Computed values

* hardystonite (Ca2ZnSi2O7): r2SCAN+D4 lattice constant a 7.786 Å, lattice constant c 4.975 Å; vs observed: a = 7.87, c = 5.01 Å (melilite type, tetragonal)
* MnPt in P4/mmm: PBE0 lattice constant a 2.876 Å, lattice constant c 3.650 Å; vs observed: a = 2.827, c = 3.669 Å (diffraction)
* Ba2SmInTe5 in Cmc21: SCAN lattice constant a 4.587 Å, lattice constant b 20.530 Å, lattice constant c 14.269 Å; vs observed: a = 4.535, b = 20.151, c = 14.086 Å (153 K, diffraction, on the paper's own axes)
* CaPtO3 in Cmcm: r2SCAN0 lattice constant a 3.101 Å, lattice constant b 9.883 Å, lattice constant c 7.286 Å; vs observed: a = 3.126, b = 9.92, c = 7.351 Å (diffraction, on the paper's own axes)
* monoclinic Cu2SnS3 in Cc: r2SCAN+rVV10 lattice constant a 6.614 Å, lattice constant b 11.451 Å, lattice constant c 6.634 Å, cell angle β 109.65 degrees; vs observed: a = 6.65, b = 11.53, c = 6.66 Å (powder, on the paper's own axes)
* Ta2AlC MAX phase: MS2 lattice constant a 3.067 Å, lattice constant c 13.853 Å; vs observed: a = 3.08 Å (powder, X-ray diffraction)
* CuNb3O8 in P21/c: B3LYP lattice constant a 7.671 Å, lattice constant b 5.092 Å, lattice constant c 15.635 Å, cell angle β 106.63 degrees; vs observed: a = 7.536 Å (powder X-ray diffraction, on the paper's own axes)
* matlockite-type BaClF: r2SCAN+rVV10 lattice constant a 4.375 Å, lattice constant c 7.189 Å; vs observed: a = 4.39, c = 7.23 Å (E0_1 type)
* L12 PdCu3: BLYP lattice constant a 3.796 Å; vs observed: a = 3.722 Å (L1_2)
* chalcopyrite AgInSe2: DFT-PBE lattice constant a 6.195 Å, lattice constant c 12.067 Å; vs observed: a = 6.102, c = 11.69 Å (chalcopyrite, 298 K)
* Zr2SnC MAX phase: MS2 lattice constant a 3.364 Å, lattice constant c 14.660 Å; vs observed: a = 3.358 Å (powder)
* tetragonal Ru2Ge3 in P-4c2: DFT-HSE06 lattice constant a 5.706 Å, lattice constant c 9.230 Å; vs observed: a = 5.709 Å (tetragonal Ru2Si3 type, x-ray diffraction)
* CaC2-type LuC2: B3LYP lattice constant a 3.631 Å, lattice constant c 6.055 Å; vs observed: a = 3.563, c = 5.964 Å (diffraction)
* full-Heusler Pd2MnSn: RPBE lattice constant a 6.488 Å; vs observed: a = 6.383 Å (polycrystal, X-ray diffraction)
* tetragonal Hf3Ge2 in P4/mbm: optB86b-vdW lattice constant a 7.108 Å, lattice constant c 3.674 Å; vs observed: a = 7.06, c = 3.72 Å (U3Si2 type)
* tetragonal YB4 in P4/mbm: r2SCANh lattice constant a 7.093 Å, lattice constant c 4.015 Å; vs observed: a = 7.11, c = 4.02 Å (diffraction)
* monoclinic Li(H2SeO3)(HSeO3) in Pc: DFT (LDA) lattice constant a 5.306 Å, lattice constant b 7.647 Å, lattice constant c 6.806 Å, cell angle β 122.10 degrees
* rock-salt LaP: vdW-DF2 lattice constant a 6.193 Å; vs observed: a = 6.025 Å (X-ray diffraction)
* potassium red bronze (KMo3O9): revPBE+D3 lattice constant a 14.752 Å, lattice constant b 7.679 Å, lattice constant c 6.423 Å, cell angle β 92.92 degrees
* orthorhombic LaNi12B6 in Cmc21: r2SCANh lattice constant a 9.507 Å, lattice constant b 7.329 Å, lattice constant c 10.973 Å; vs observed: a = 9.598, b = 7.414, c = 11.075 Å (diffraction, on the paper's own axes)
* calcite-type GaBO3 in R-3c: DFT-PBE lattice constant a 4.628 Å, lattice constant c 14.437 Å; vs observed: a = 4.566, c = 14.176 Å (100 K, diffraction)
* NASICON-type RbTi2(PO4)3: DFT-PBEsol lattice constant a 8.363 Å, lattice constant c 23.584 Å; vs observed: a = 8.35, c = 23.43 Å (rhombohedral)
* titanite (CaTiSiO5) in C2/c: BEEF-vdW lattice constant a 6.665 Å, lattice constant b 8.785 Å, lattice constant c 7.121 Å, cell angle β 114.02 degrees
* β-NbPt3: HSE06+D3 lattice constant a 4.815 Å, lattice constant b 5.476 Å, lattice constant c 9.183 Å, cell angle β 100.75 degrees; vs observed: b = 5.537 Å (on the paper's own axes)
* tetragonal Rh2TiSn in I4/mmm: vdW-DF3-opt2 lattice constant a 4.112 Å, lattice constant c 7.340 Å
* monoclinic CoP2 in P21/c: PBE0 lattice constant a 5.496 Å, lattice constant b 5.508 Å, lattice constant c 5.555 Å, cell angle β 115.63 degrees; vs observed: a = 5.55, b = 5.54, c = 5.61 Å (powder, on the paper's own axes)
* monoclinic NiP2: HSE06+D3 (remark: D3 may have made this false) lattice constant a 6.233 Å, lattice constant b 5.532 Å, lattice constant c 5.546 Å, cell angle β 119.51 degrees; vs observed: a = 6.374, b = 5.616, c = 5.629 Å (single crystal, 100 K, single-crystal X-ray diffraction, on the paper's own axes)
* Zr2InC MAX phase: DFT-HSE06 lattice constant a 3.349 Å, lattice constant c 15.029 Å; vs observed: a = 3.34, c = 14.91 Å (MAX phase)
* orthorhombic CsGeB3O7 in Pna21: r2SCAN+D4 lattice constant a 9.546 Å, lattice constant b 9.747 Å, lattice constant c 7.001 Å; vs observed: a = 9.542, b = 9.823, c = 7.009 Å (293 K, diffraction, on the paper's own axes)
* monoclinic ICl in P21/c: HSEsol lattice constant a 12.709 Å, lattice constant b 4.342 Å, lattice constant c 11.649 Å, cell angle β 114.22 degrees
* forsterite (Mg2SiO4): DFT-HSE06 lattice constant a 10.210 Å, lattice constant b 5.982 Å, lattice constant c 4.751 Å; vs observed: a = 10.201, b = 5.984, c = 4.755 Å (diffraction, on the paper's own axes)
* chalcopyrite CuAlS2 in I-42d: r2SCAN+D4 lattice constant a 5.274 Å, lattice constant c 10.440 Å; vs observed: a = 5.323, c = 10.44 Å (chalcopyrite, 298 K)